Calculated properties

| Formula | Symmetry | System | Method | Remark | Result | experiment |
|---|---|---|---|---|---|---|
| SnPbAuI7 | P1 | - | r²SCAN-L | - | E_form -0.6 eV atom⁻¹ | - |
| MgCdZnO3 | P-3m1 | -3% uniaxial strain along [0001], other dimensions held | r2SCAN | - | strain energy Es 9.321 meV per atom; uniaxial stress (tension positive) -9.467 GPa | - |
| VTi2Ge6 | C222, No. 21 | - | r²SCAN-L | - | E_form -0.2 eV atom⁻¹ | - |
| Hg3Zn2Te5 | R3m | - | Stillinger-Weber (force field) | without LO-TO splitting | ω_max(Γ) 267 cm⁻¹ | - |
| In2Cu2AuPdZr2 | P-4m2, No. 115 | - | MACE-MPA-0 (machine-learned potential) | - | mean atomic volume 18 Å³ per atom | - |
| PdNiHfMg | Cmm2, No. 35 | - | HISS | - | theoretical electronic band gap 0.0 eV | - |
| delafossite AgAlO2 | R-3m | -0.8% biaxial strain in the (0001) plane | LDA | - | theoretical electronic band gap 1.4 eV | unstrained AgAlO2 (3-layer polytype, R-3m): band gap = 3.2 eV (powder, diffuse reflectance) |
| ZrTa7 | P4/mmm | - | SOGGA | - | DOS near EF (about ±0.2 eV) 1.481 states/eV per atom | - |
| Ga2BN2P | Imm2, No. 44 | uniaxial strain ε = +2% along [001] | PET-MAD-S 1.6 (machine-learned potential) | - | mean atomic volume 12 Å³ per atom | - |
| InGa4AlAs6 | P3m1 | - | PBEsol | without LO-TO splitting | ω_max(Γ) 362 cm⁻¹ | - |
| ScBiSb2Se2Te4 | Pm | +1.5% biaxial strain in the (010) plane | r²SCAN+D3(BJ) | - | mean atomic volume 32 Å³ per atom | - |
| KTlRb2H4 | Cmmm, No. 65 | constrained to the CsRb2KH4 lattice | HSE06 | - | theoretical electronic band gap 2.3 eV | - |
| L12 Rh3Ta | - | uniaxial strain ε = +1.2% along [001] | HSE06 | - | theoretical electronic band gap 0.0 eV | - |
| AlAgCsF6 | C2, No. 5 | - | r²SCAN+rVV10 | - | theoretical electronic band gap 0.0 eV | - |
| Si2CGe | P6_3mc, No. 186 | under biaxial strain of -0.75% in the (0001) plane | PET-OMAD-S (machine-learned potential) | - | strain energy Es 1.019 meV per atom; ⟨σ∥⟩ (tension positive) -1.458 GPa | - |
| Ta2Pd3Ru3Si4 | I4/mmm | - | LDA (VWN) | - | DOS near EF (about ±0.4 eV) 0.648 states/eV per atom | - |
| LiKSeO4 | F-43m, No. 216 | - | r2SCAN | doubtful | direction-averaged hole mass mh (harmonic mean) 2.296 m0 | - |
| Ga4BNP4 | R3m | - | r2SCAN | - | lattice parameter a 3.603 Å; c-axis length 44.46 Å; crystal density 4.262 g/cm³; average nearest-neighbor distance 2.124 Å | - |
| CaRhPtO6 | P312 | - | PET-OMat-S (machine-learned potential) | - | Hill-averaged shear modulus GH 39.53 GPa; VRH Young's modulus 103.7 GPa; elastic stiffness constant C11 191.1 GPa; elastic stiffness constant C12 104.4 GPa; elastic stiffness constant C13 62.19 GPa; elastic stiffness constant C33 85.32 GPa | - |
| Sn3ZnPb2Se6 | C2/m, No. 12 | - | MACE-MPA-0 (machine-learned potential) | - | mean atomic volume 28 Å³ per atom | - |
| Co4S3OCl4 | P3m1, No. 156 | constrained to the Ir4S3OCl4 lattice | LDA | - | net spin moment 0.0 μB per atom | - |
| Zn2RhY3 | P4/mmm, No. 123 | - | PBEsol+SOC | - | DOS near EF (about ±0.2 eV) 0.739 states/eV per atom | - |
| In2ZnNi6Sc3 | Immm, No. 71 | - | r2SCAN | - | crystal density 7.458 g/cm³; average nearest-neighbor distance 2.602 Å; lattice parameter a 4.349 Å; cell length b 6.132 Å; c-axis length 13.06 Å; mean nearest-neighbour (NN) distance of indium for a coordination number of 8 2.706 Å | - |
| ordered Hf0.8Zr0.2S1.8Te0.2 | P3m1, No. 156 | uniaxial strain ε = +3% along [11-20] | HSE06+D3(BJ) | - | mean atomic volume 22 Å³ per atom | - |